Calculated properties

| formula | space group | case | functional | remark | result | lab value |
|---|---|---|---|---|---|---|
| ordered Pt2Ge0.5Si0.5 | C2/m | - | r²SCAN | - | near-Fermi-level density of states (DOS, window half-width ≈ 0.2 eV) 0.242 states/eV per atom | - |
| ordered Sn0.75Si0.25O2 | C2 | - | r²SCAN | - | calculated band-gap energy 2.00 eV | - |
| SnGe2C3(010) | Imm2 | 15.0 Å film, hydrogen-capped | GGA-PBE | doubtful: it includes the strain energy of another functional's geometry | E_surf with the bulk solid and H2 molecules as reference states -0.325 J m⁻² | - |
| ordered W0.5Mo0.5Te2 | Pmn21 | two-dimensional (2D) nanosheet, 1 layer | r²SCAN+rVV10 | - | cleavage energy Ecl 0.34 J m⁻² | - |
| Sb2Se3 | Pnma | sheet, 1 layer | LDA | - | E_vac − E_VBM 5.40 eV | Sb2Se3 (orthorhombic, Pbnm setting, Pnma): ionisation energy 5.13 eV ((100) face, XPS valence band edge and secondary electron cut-off) |
| TiSiO4 | Pmn21 | (010) surface, 9.0 Å film | HSEsol | - | E_vac − E_CBM 4.36 eV | - |
| cubic dimagnesium silicide | - | - | MACE-MPA-0+D3(BJ) (machine-learned potential) | - | modulus of rigidity (Hill average) 35.74 GPa; Young's modulus (Voigt–Reuss–Hill average) 88.27 GPa; elastic stiffness c11 106.6 GPa; elastic stiffness c12 29.99 GPa; elastic stiffness c44 34.12 GPa; VRH Poisson's ratio 0.235 | shear modulus 47.6 GPa (single crystal, isotropic average of measured single-crystal elastic constants), Young's modulus 117 GPa, C11 121 GPa (single crystal, 298 K, adiabatic), C12 22 GPa, C44 46.4 GPa, Poisson's ratio 0.18 |
| SiSSe | P3m1 | two-dimensional (2D) nanosheet, 5 layers | r²SCAN+D3(BJ) | doubtful | calculated band-gap energy 0.00 eV | - |
| MoReS4 | Pmma | sheet, 2 layers | LDA | - | near-Fermi-level density of states (DOS, window half-width ≈ 0.2 eV) 0.463 states/eV per atom | - |
| HfNbC2 | P4/mmm | Ta_Hf center, 1 in 8 | LDA | doubtful: it includes the strain energy of another functional's geometry | substitution energy E_sub 0.65 eV | - |
| InGaSSe | R3m | two-dimensional (2D) nanosheet, 2 layers | r²SCAN+D3(BJ) | - | mean nearest-neighbour distance 2.491 angstrom; thickness between the outermost atoms 13.09 angstrom; mean layer spacing 8.126 angstrom | - |
| ordered Hf0.5Zr0.5O2(100) | I-4m2 | 8.0 Å film | vdW-DF-C09 | - | calculated band-gap energy 3.79 eV | - |
| ordered Ge0.2Si0.8C | P3m1 | neutral Va_C center (site 1 of 5), 40-atom cell, from the pure elements | MS2 | doubtful: it includes the strain energy of another functional's geometry | defect formation energy 4.72 eV | - |
| wurtzite GaSb | P63mc | (10-10) surface, 3.8 Å film | GGA-PBE | - | surface formation energy 0.33 J m⁻² | - |
| lautite (CuAsS) | - | - | r²SCAN | - | a-axis length 11.34 angstrom; b-axis length 3.771 angstrom; cell length c 5.407 angstrom | a = 11.356, b = 3.754, c = 5.453 Å (diffraction, on the paper's own axes) |
| ordered Sn0.5Si0.5O2(100) | P21 | 4.6 Å film | GGA-PBE | - | E_vac − E_CBM 5.29 eV | - |